Compound	Space group	Functional	Remark	Result	experiment
SrZn2N2	P-3m1	G0W0 with the Wannier-Mott model (from r2SCAN)	with the binding by the Wannier-Mott model	calculated optical gap E$_{opt}$ from G_0W_0 plus the Bethe-Salpeter equation 1.63 eV	band gap = 1.6 eV (powder)
triclinic Ca2 O7 V2	P-1, #2	G0W0 with the Bethe-Salpeter equation (from r2SCAN)	-	calculated optical gap E$_{opt}$ from G_0W_0 plus the Bethe-Salpeter equation 3.29 eV; lowest direct exciton energy (G0W0+BSE) 3.33 eV; calculated binding energy of the exciton associated with the optical gap 2.04 eV	band gap = 2.67 eV (powder, UV-visible absorption edge)
tetragonal Ba3 O5 Si1	I4/mcm, #140	G0W0 with the Bethe-Salpeter equation (from r2SCAN)	-	calculated optical gap E$_{opt}$ from G_0W_0 plus the Bethe-Salpeter equation 5.11 eV; lowest direct exciton energy (G0W0+BSE) 5.13 eV; calculated binding energy of the exciton associated with the optical gap 0.65 eV	-
orthorhombic Al4 C4 Si1	Pnma, #62	G0W0 with the Wannier-Mott model (from r2SCAN)	with the binding by the Wannier-Mott model	calculated optical gap E$_{opt}$ from G_0W_0 plus the Bethe-Salpeter equation 2.26 eV; lowest direct exciton energy (G0W0+BSE) 2.29 eV	Al4 C4 Si1 (hexagonal wurtzite-type Al4 C4 Si1, P63mc): band gap = 2.5 eV (phase modulated spectroscopic ellipsometry)
MgGaF5	C2221	G0W0 with the Bethe-Salpeter equation (from r2SCAN)	estimated for the indirect exciton, with the direct one at 9.52 eV	calculated optical gap E$_{opt}$ from G_0W_0 plus the Bethe-Salpeter equation 9.41 eV	-
tetragonal Be3 Se4 Zn1	I-42m, #121	G0W0 with the Wannier-Mott model (from r2SCAN)	with the binding by the Wannier-Mott model	calculated optical gap E$_{opt}$ from G_0W_0 plus the Bethe-Salpeter equation 4.10 eV; lowest direct exciton energy (G0W0+BSE) 4.10 eV	-
orthorhombic B1 O3 Y1	Pnma, #62	G0W0 with the Bethe-Salpeter equation (from r2SCAN)	-	calculated optical gap E$_{opt}$ from G_0W_0 plus the Bethe-Salpeter equation 6.85 eV; lowest direct exciton energy (G0W0+BSE) 6.86 eV; calculated binding energy of the exciton associated with the optical gap 0.83 eV	-
β-La$_2$WO$_6$	-	G0W0 with the Bethe-Salpeter equation (from r2SCAN)	-	calculated optical gap E$_{opt}$ from G_0W_0 plus the Bethe-Salpeter equation 4.18 eV; lowest direct exciton energy (G0W0+BSE) 4.22 eV; calculated binding energy of the exciton associated with the optical gap 0.99 eV	-
rhombohedral Cl3 Rb1 Sn1	R3c, #161	G0W0 with the Bethe-Salpeter equation (from r2SCAN)	-	calculated optical gap E$_{opt}$ from G_0W_0 plus the Bethe-Salpeter equation 4.46 eV; lowest direct exciton energy (G0W0+BSE) 4.46 eV; calculated binding energy of the exciton associated with the optical gap 0.73 eV	-